Calculated properties

formula & space group & case & experimental value & theory & remark & result \\
\hline
Na7LiO4 & Imm2 & - & - & HSE & - & highest Γ-point phonon frequency of the simulation cell 432.0 cm-1; energy relative to the composition-weighted average of Li2O and Na2O in their P42/mnm forms 26.34 meV atom⁻¹ \\
RbAu3Ge & R3m & - & - & GGA-PBEsol & - & highest Γ-point phonon frequency of the simulation cell 211.0 cm-1 \\
rhombohedral Al2GaAs3 & R3, No. 146 & - & - & r²SCAN & - & highest Γ-point phonon frequency of the simulation cell 361.5 cm-1 \\
BaSrFeTaO6 & F-43m & - & - & r²SCAN & not the ground state & highest Γ-point phonon frequency of the simulation cell 821.8 cm-1; maximum local spin moment 4.086 μ_B; energy relative to the composition-weighted average of Ba2FeTaO6 and Sr2FeTaO6 in their Fm-3m forms 6.248 meV atom⁻¹ \\
BaLaNaS3 & Cmcm & - & - & PBE0 & - & highest Γ-point phonon frequency of the simulation cell 303.8 cm-1 \\
triclinic Ag2B2SeS3 & P1, No. 1 & - & - & HSE & doubtful: it relaxed to a cell whose proportions differ from the given one's by over 8% & highest Γ-point phonon frequency of the simulation cell 818.3 cm-1 \\
monoclinic Zr2TaSe4Te2 & C2/m, No. 12 & - & - & PET-OMAD-S (machine-learned potential) & - & highest Γ-point phonon frequency of the simulation cell 250.4 cm-1 \\
orthorhombic YNi2SiAs & Fmm2, No. 42 & - & - & PET-OMat-S (machine-learned potential) & - & highest Γ-point phonon frequency of the simulation cell 360.2 cm-1 \\
orthorhombic Co2Ni2AsP & Imma, No. 74 & - & - & MACE-MPA-0 (machine-learned potential) & - & highest Γ-point phonon frequency of the simulation cell 428.7 cm-1 \\
rhombohedral ZnHgPb2O6 & R3, No. 146 & - & - & r²SCAN & - & highest Γ-point phonon frequency of the simulation cell 575.4 cm-1; energy relative to the composition-weighted average of ZnPbO3 and HgPbO3 in their R3c forms 13.82 meV atom⁻¹ \\
Mg4Te3Se & Pmm2 & - & - & GGA-PBEsol & - & highest Γ-point phonon frequency of the simulation cell 289.4 cm-1 \\
cubic MgCd3S4 & P-43m, No. 215 & - & - & r2SCAN+D4 & - & highest Γ-point phonon frequency of the simulation cell 337.7 cm-1; energy relative to the composition-weighted average of MgS and CdS in their F-43m forms 0.928 meV atom⁻¹ \\
Sr2TiSnO6 & I4/m & - & - & vdW-DF3-opt2 & - & highest Γ-point phonon frequency of the simulation cell 774.9 cm-1 \\
orthorhombic CuPt4 & Fmmm, No. 69 & - & - & MACE-MPA-0 (machine-learned potential) & - & highest Γ-point phonon frequency of the simulation cell 203.6 cm-1 \\
monoclinic Sc2PdPtZn & Cm, No. 8 & - & - & MACE-MPA-0 (machine-learned potential) & - & highest Γ-point phonon frequency of the simulation cell 238.5 cm-1; energy relative to the composition-weighted average of Sc2Pd2Zn and Sc2Pt2Zn in their Immm forms -8.184 meV atom⁻¹ \\
rhombohedral BaSrBiTaO6 & R3, No. 146 & - & - & r2SCAN+D3(BJ)-ATM & - & highest Γ-point phonon frequency of the simulation cell 774.6 cm-1; energy relative to the composition-weighted average of Ba2BiTaO6 and Sr2BiTaO6 in their R-3 forms 5.197 meV atom⁻¹ \\
monoclinic VCl2 & C2/m, No. 12 & +1.5% shear deformation between [010] and [001] & - & rVV10 & - & highest Γ-point phonon frequency of the simulation cell 303.5 cm-1; maximum local spin moment 2.464 μ_B; energy difference ΔE with respect to the unstrained lattice 0.133 meV atom⁻¹; shear component of the stress tensor 0.135 GPa \\
monoclinic LaSeS & Cm, No. 8 & - & - & r²SCAN & - & highest Γ-point phonon frequency of the simulation cell 399.4 cm-1; energy relative to the composition-weighted average of LaSe2 and LaS2 in their Immm forms 15.41 meV atom⁻¹ \\
BeHF & I212121 & - & - & LDA & doubtful: it relaxed to a cell whose proportions differ from the given one's by over 8% & highest Γ-point phonon frequency of the simulation cell 1994 cm-1 \\
PdPt5Cu2 & I4/mmm & - & - & HSE & - & highest Γ-point phonon frequency of the simulation cell 235.5 cm-1; energy relative to the composition-weighted average of Pd3Cu and Pt3Cu in their Pm-3m forms -0.291 meV atom⁻¹ \\
monoclinic Ca4Sn2Se7S & Pm, No. 6 & - & - & HSE & - & highest Γ-point phonon frequency of the simulation cell 296.4 cm-1; energy relative to the composition-weighted average of Ca2SnS4 and Ca2SnSe4 in their Pbam forms -5.049 meV atom⁻¹ \\
Cd2SeTe & P-4m2 & - & - & r2SCAN+D3(BJ)-ATM & - & highest Γ-point phonon frequency of the simulation cell 176.0 cm-1 \\
La2Sc4In3Ga3 & I4/mmm & - & - & PET-OMat-S (machine-learned potential) & - & highest Γ-point phonon frequency of the simulation cell 218.3 cm-1; energy relative to the composition-weighted average of LaSc2In3 and LaSc2Ga3 in their P4/mmm forms 27.54 meV atom⁻¹ \\
tetragonal Pd3Cu & P4/mmm, No. 123 & - & - & PET-OMat-S (machine-learned potential) & - & highest Γ-point phonon frequency of the simulation cell 222.2 cm-1 \\
tetragonal Ag2AsPN4 & I-4, No. 82 & - & - & r²SCAN & - & highest Γ-point phonon frequency of the simulation cell 981.4 cm-1; energy relative to the composition-weighted average of AgPN2 and AgAsN2 in their I-42d forms 4.759 meV atom⁻¹ \\
tetragonal Cs2RhF5 & P4/mmm, No. 123 & - & - & r²SCAN & - & highest Γ-point phonon frequency of the simulation cell 513.6 cm-1 \\
cubic MgZnSi & F-43m, No. 216 & - & - & PET-OMat-S (machine-learned potential) & - & highest Γ-point phonon frequency of the simulation cell 317.3 cm-1; energy relative to the composition-weighted average of Mg2Si and Zn2Si in their Fm-3m forms -11.90 meV atom⁻¹ \\
tetragonal NaMnSb & P4/nmm, No. 129 & -0.5% uniaxial deformation along [100] & unstrained NaMnSb (P4/nmm): ordered moment = 4.08 μB (powder, for Mn, 24 K, neutron diffraction) & r²SCAN & - & highest Γ-point phonon frequency of the simulation cell 207.5 cm-1; maximum local spin moment 4.398 μ_B; energy difference ΔE with respect to the unstrained lattice 0.118 meV atom⁻¹; stress along the uniaxial loading direction (positive for tension) -0.287 GPa \\
tetragonal MgCdS2 & I-42d, No. 122 & - & - & GGA-PBEsol & - & highest Γ-point phonon frequency of the simulation cell 349.3 cm-1 \\
orthorhombic Sr2Cu3AgTe4 & C222, No. 21 & - & - & GGA-PBEsol & - & highest Γ-point phonon frequency of the simulation cell 159.8 cm-1 \\
orthorhombic Se & Cmcm, No. 63 & - & - & r2SCAN+D3(BJ) & - & highest Γ-point phonon frequency of the simulation cell 396.2 cm-1 \\
monoclinic β-MoO3 & - & - & - & PET-OMat-S (machine-learned potential) & - & highest Γ-point phonon frequency of the simulation cell 940.2 cm-1 \\